* YP (Fm-3m): DFT-PBEsol volume 22.0 Å³/atom; vs measured: volume = 22.69 Å³/atom (diffraction)
* HfTiS4 (P21/m, No. 11): DFT-PBEsol (remark: without LO-TO splitting) highest zone-center phonon frequency 355 cm-1